Simulation summary

* chalcopyrite zinc tin arsenide, r2SCAN+rVV10 optimized structure: QSGW with the vertex calculated least direct gap 0.85 eV [experiment: band gap = 0.7 eV]
* rutile manganese(II) fluoride: DFT (PBEsol) (remark: the highest polar mode's) TO phonon at Γ 347 cm⁻¹
* IrSi3 (space group P63mc): rVV10 lattice constant a 4.803 Å, lattice constant c 6.573 Å [experiment: a = 4.35, c = 6.63 Å (hexagonal)]
* potassium metasilicate (space group No. 14): B3LYP (remark: it relaxed far from the starting structure) lattice constant a 6.305 Å, lattice constant b 13.374 Å, lattice constant c 15.941 Å, cell angle β 108.51 degrees
* rock-salt strontium oxide: r²SCAN+rVV10 (remark: without LO-TO splitting) highest zone-center phonon frequency 222 cm⁻¹ [experiment: highest zone-centre phonon = 224 cm⁻¹]
* FeI2 (space group P-3m1): r²SCANh volume 33.8 Å³ per atom
* T′-Nd2CuO4 (space group I4/mmm): DFT (PBE) (remark: without LO-TO splitting) highest zone-center phonon frequency 492 cm⁻¹ [experiment: highest zone-centre phonon = 511 cm⁻¹ (tetragonal T' structure, single crystal, infrared reflectivity)]
* YBCO-124 (Ba2YCu4O8): optB86b-vdW bulk modulus 117 GPa [experiment: bulk modulus = 106 GPa (Birch equation fit to low-pressure data, with B'=39, neutron diffraction under pressure)]